Calculated properties

## rhombohedral Bi4Ir4Se3Te [R3, no. 146]
optB88-vdW results
remark: without LO-TO splitting
ω_max(Γ): 195 1/cm

## tetragonal Br2Cl4Fr2KSc [I4/mmm, no. 139]
hybrid DFT (HSE06) results
computed energy band gap: 5.18 eV

## monoclinic HfSTe2 [P2_1/m, no. 11]
HSE06+D3(BJ) results
ΔEf: -1.01 eV atom⁻¹

## tetragonal Co4NiSc5 [P4/mmm, no. 123], +2.4% axial strain along [100] at fixed cross-section
SevenNet-l3i5 (machine-learned potential) results
strain-induced change in total energy: 4.504 meV atom⁻¹
tension-positive uniaxial stress: 3.832 GPa

## ErMnCo4 [F-43m]
hybrid DFT (HSE06) results
computed energy band gap: 0.00 eV

## orthorhombic CdIn6W3Zn2 [Fmmm, no. 69]
r2SCAN+SOC results
remark: doubtful: it includes the strain energy of another functional's geometry
ΔEf: 0.42 eV atom⁻¹

## rhombohedral AgGaZn2 [R3m, no. 160]
DFT-PBEsol results
lowest Γ-point phonon frequency excluding acoustic modes (imaginary reported as negative): 56.12 1/cm

## TaTi2W3 [P4/mmm]
DFT (r2SCAN) results
ΔEf: 0.06 eV atom⁻¹

## monoclinic CN4Na4Si [C2/m, no. 12]
DFT (r2SCAN) results
cell volume per atom: 14.3 Å3/atom

## tetragonal Ni2Sc3Zn [P4/mmm, no. 123]
DFT-PBEsol results
unit cell dimension a: 3.181 Å
c lattice constant: 9.541 Å
calculated density: 5.464 g/cm^3
average nearest-neighbour interatomic distance: 2.733 Å

## trigonal Mg2SSe3Zn2 [P3m1, no. 156], uniaxial strain ∥ [11-20]: +1%
DFT (r2SCAN) results
unit cell dimension a: 4.048 Å
c lattice constant: 13.28 Å
calculated density: 3.923 g/cm^3
average nearest-neighbour interatomic distance: 2.458 Å
shortest S–neighbor distance in the first coordination shell: 2.429 Å
distance from S to its farthest first-shell neighbor: 2.457 Å

## marcasite FeS2 [Pnnm], at 8 GPa
DFT (r2SCAN) results
unit cell dimension a: 4.359 Å
unit-cell parameter b: 5.324 Å
c lattice constant: 3.327 Å
calculated density: 5.160 g/cm^3
average nearest-neighbour interatomic distance: 2.180 Å
shortest S–neighbor distance in the first coordination shell: 2.174 Å
experiment: FeS2 (Pnnm): a = 4.445, b = 5.425, c = 3.386 Å (diffraction, on the paper's own axes); FeS2 (marcasite, Pnnm) at ambient pressure: density 4.89 g/cm³ (specific gravity)

## Mg3Hg2Te5 [R3m]
DFT (LDA) results
cell volume per atom: 33.4 Å3/atom

## cubic NbRh3 [Pm-3m, no. 221], +3% isotropic strain within the (110) plane
hybrid DFT (HSE06) results
cell volume per atom: 14.8 Å3/atom
experiment: unstrained NbRh3 (Pm-3m): volume 14.34 Å³/atom (diffraction)

## monoclinic Cd4MgS2Se3 [C2, no. 5]
r2SCAN+D4 results
remark: doubtful: it includes the strain energy of another functional's geometry
ΔEf: -0.93 eV atom⁻¹

## orthorhombic ordered HgS0.4Se0.6 [Imm2, no. 44]
Stillinger-Weber (force field) results
bulk elastic modulus: 58 GPa